We ran r²SCAN+rVV10 on alpha-arsenic telluride and found that its lattice parameter a is 14.624 angstrom, its b-axis length is 4.022 angstrom, its c lattice constant is 9.994 angstrom and its unit cell parameter beta is 94.77 °. In the lab, it shows a = 14.342, b = 4.016, c = 9.89 Å (300 K, powder X-ray diffraction, on the paper's own axes).
We ran r²SCAN+D4 on the potassium tin sulfide K₂Sn₂S₅ (C2/c) and found that its lattice parameter a is 11.075 angstrom, its b-axis length is 7.744 angstrom, its c lattice constant is 11.639 angstrom and its unit cell parameter beta is 108.22 °.
When MnP-type IrSi (Pnma) is calculated with LDA, the lattice parameter a is 5.497 angstrom, the b-axis length is 3.227 angstrom and the c lattice constant is 6.218 angstrom. In experiments on it, a = 5.558, b = 3.211, c = 6.273 Å (diffraction, on the paper's own axes).
When cerium tritelluride (Cmcm) is calculated with SCAN, the lattice parameter a is 4.393 angstrom, the b-axis length is 26.255 angstrom and the c lattice constant is 4.395 angstrom. Measurements on CeTe3 (Cmcm) find b = 26.02 Å (single crystal, X-ray diffraction, on the paper's own axes).
When chalcopyrite copper aluminum disulfide is calculated with HSE06+D3, the lattice parameter a is 5.263 angstrom and the c lattice constant is 10.363 angstrom. When CuAlS2 (I-42d) is measured, a = 5.334, c = 10.444 Å (diffraction).
When orthoferrite YbFeO3 (Pnma) is calculated with BLYP, the lattice parameter a is 5.863 angstrom, the b-axis length is 7.428 angstrom and the c lattice constant is 5.302 angstrom. In experiments on it, a = 5.557, b = 7.57, c = 5.233 Å (diffraction, on the paper's own axes).
When CsSCN (Pnma) is calculated with HSE06+D3, the lattice parameter a is 7.916 angstrom, the b-axis length is 6.226 angstrom and the c lattice constant is 8.297 angstrom. Experimentally, CsSCN (Pnma) has a = 7.978, b = 6.332, c = 8.332 Å (diffraction, on the paper's own axes).
When Na₃Li(SO₄)₂·6H₂O (R3c) is calculated with r²SCAN0, the lattice parameter a is 8.340 angstrom and the c lattice constant is 29.896 angstrom. In the lab, Na3Li(SO4)2·6H2O (R3c) shows a = 8.44, c = 30.19 Å.
When Ba2 O7 Si2 Zn1 (C2/c) is calculated with PBE, the lattice parameter a is 8.524 angstrom, the b-axis length is 10.829 angstrom, the c lattice constant is 8.538 angstrom and the unit cell parameter beta is 111.00 °.
When marcasite-type RuAs2 (Pnnm) is calculated with PBEsol, the lattice parameter a is 5.427 angstrom, the b-axis length is 6.166 angstrom and the c lattice constant is 2.966 angstrom. In the lab, it shows a = 5.41, b = 6.17 Å (on the paper's own axes).
We ran PBEsol on B2 HfRu (Pm-3m) and found that its lattice parameter a is 3.206 angstrom. Experiment gives HfRu (Pm-3m) a = 3.225 Å (diffraction).
We ran PBE0 on CoGa2O4 (Imma) and found that its lattice parameter a is 5.790 angstrom, its b-axis length is 5.928 angstrom and its c lattice constant is 8.348 angstrom.
When Ba2BiInSe5 (Cmc21) is calculated with LDA, the lattice parameter a is 4.262 angstrom, the b-axis length is 18.722 angstrom and the c lattice constant is 12.895 angstrom. When it is measured, a = 4.328, b = 19.117, c = 13.181 Å (293 K, diffraction, on the paper's own axes).
When InCl3 (C2/m) is calculated with r²SCANh, the lattice parameter a is 6.471 angstrom, the b-axis length is 11.197 angstrom, the c lattice constant is 6.530 angstrom and the unit cell parameter beta is 108.51 °. Experimentally, it has a = 6.415, b = 11.09, c = 6.292 Å (229.99 K, X-ray diffraction, on the paper's own axes).
When CASN (Cc) is calculated with vdW-DF3-opt2, the lattice parameter a is 9.872 angstrom, the b-axis length is 5.661 angstrom, the c lattice constant is 5.046 angstrom and the unit cell parameter beta is 90.15 °.
We ran PBE0 on tetragonal thallium monoselenide and found that its lattice parameter a is 8.173 angstrom and its c lattice constant is 7.068 angstrom. When TlSe (I4/mcm) is measured, a = 8.04, c = 7.01 Å (TlSe type).